GGA-PBEsol predicts that rutile SnO2 (P42/mnm) (remark: doubtful: it includes the strain energy of another functional's geometry) has an energy of formation of -1.76 eV per atom. In experiments on it, the formation enthalpy is -580.7 kJ/mol (tetragonal, 298 K). GGA-PBE gives Rb₂HfF₆ (rubidium hexafluorohafnate) (P-3m1) a volume of 18.4 Å³ per atom. In experiments on Rb2HfF6 (P-3m1), the volume is 17.43 Å³/atom (diffraction). CHGNet 0.3.0+D3(BJ) (machine-learned potential) gives AlBN2 (Pmc21) (+3% uniaxial strain along [100], other dimensions held) an energy relative to the unstrained cell of 8.519 meV/atom and a uniaxial stress, positive in tension of 10.18 GPa. GGA-PBEsol gives ordered Cd₀.₈Hg₀.₂Te (Cm) an energy of formation of -0.33 eV per atom.